Calculated properties

At the r²SCAN level, Mo2NbN3 (space group P-6) (+0.75% uniaxial strain along [0001]) shows a volume of 11.1 Å³/atom.
According to EAM (force field), Co3CuNi (space group R3m) (uniaxial strain ∥ [0001]: +1.6%) has a volume of 11.3 Å³/atom.
At the GGA-PBEsol level, Na2Te (space group Fm-3m) shows a hole mass (harmonic mean over directions) of 0.617 m_e.
At the GGA-PBEsol level, InScN2 (space group Pna21) (+1.2% uniaxial strain along [100]) shows a volume of 14.8 Å³/atom.
At the r²SCAN level, Ti5VC6 (space group C2/m) shows a formation energy of -0.96 eV/atom.
As measured, unstrained O3SrTi (Pm-3m) has a volume of 11.85 Å³/atom (diffraction). At the rigid-ion Morse (force field) level, O3SrTi (space group Amm2) (uniaxial strain ∥ [100]: -0.8%) (remark: doubtful) shows a volume of 12.0 Å³/atom.
According to GGA-PBEsol, Al4Cu3LiO8 (space group C2) has a lattice constant a of 7.450 Å, a lattice constant b of 7.562 Å, a lattice constant c of 6.394 Å, a density of 3.997 g/cm³, a mean distance to the nearest neighbour of 1.805 Å and a β of the conventional cell of 90.09 °.
In the lab, Si (P63/mmc) shows a = 3.837, c = 12.586 Å (4-layer polytype, synchrotron X-ray diffraction). In the lab, Si (Fd-3m) shows a density of 2.33 g/cm³ (bulk). According to GGA-PBE, 4H-Si (space group P63/mmc) has a lattice constant a of 3.858 Å, a lattice constant c of 12.67 Å, a density of 2.284 g/cm³ and a mean distance to the nearest neighbour of 2.364 Å.